DFT results

* Se4 Sn3 Sr1 [Cmmm]: PET-OMat-S (machine-learned potential) volume per atom 29.0 Å³/atom
* Al1 C1 O1 Y1 [R-3m]: HSE06 volume per atom 13.3 Å³/atom
* RhNiZn2 [P4/mmm]: HSE06 bulk modulus K 170 GPa
* Pt1 Si3 Sr1 [Fmm2]: HSE06 electronic DOS in a window of about ±0.4 eV centered on the Fermi energy 0.254 states/eV per atom
* Al8 Co1 Fe1 Hf2 [I4/mmm]: PBEsol magnetic moment 0.08 μB per atom
* Mg1 Sr1 Zn4 [P6/mmm]: PBEsol c-axis resistivity–mean free path product 36.96 10⁻¹⁶ Ω m²
* B1 Cu1 S1 Se1 [I212121]: r2SCAN volume per atom 15.4 Å³/atom
* LuAgSSe [R-3m], +3% biaxial strain in the (11-20) plane: r²SCAN+D3(BJ) volume per atom 22.5 Å³/atom
* discandium carbide [R-3m]: r2SCAN lattice constant a 3.335 angstrom, cell parameter along the c axis 16.55 angstrom, theoretical density 3.184 g/cc, mean NN distance 2.285 angstrom, avg. distance from Sc to its 3 NNs 2.285 angstrom [measured: a = 3.337, c = 16.346 Å (295 K, powder X-ray diffraction)]
* In2Al2N3As [Cmm2], at 3 GPa: HSE12 calculated direct gap Eg,dir 0.256 eV
* As3 Ga2 In4 P3 [P3m1], pressurized to 3 GPa: HSE06 lowest ω_opt(Γ) (< 0 if imaginary) 32.36 cm-1
* ordered Hf0.5Ti0.5GaSb [Imma]: PBEsol electronic DOS in a window of about ±0.4 eV centered on the Fermi energy 0.746 states/eV per atom, modulus of rigidity (Hill average) 48.87 GPa, Young's modulus (Voigt–Reuss–Hill average) 125.9 GPa, highest Γ-point phonon frequency of the simulation cell 232.8 cm-1, enthalpy of mixing ΔH_mix from the P4/nmm end members TiGaSb and HfGaSb 14.73 meV per atom, polycrystalline Poisson's ratio ν (Hill average) 0.288
* Ca1 Cu2 Ge1 Si1 [I4mm]: r²SCAN+D3(BJ)-ATM electronic DOS in a window of about ±0.2 eV centered on the Fermi energy 0.290 states/eV per atom
* Cu1 Pd3 [Pmmm]: PBEsol+DMFT largest persistent d-electron local moment in the paramagnet 0.096 μ_B, largest instantaneous d-electron local moment 0.674 μ_B, m*/m_band 1.151
* Tl4H3F [I4/mmm]: r²SCAN+SOC electronic DOS in a window of about ±0.2 eV centered on the Fermi energy 0.154 states/eV per atom
* ordered Mg0.25Cd0.75O [P-43m], under uniaxial strain of -1.5% in the [110] direction: PBEsol calculated direct gap Eg,dir 0.389 eV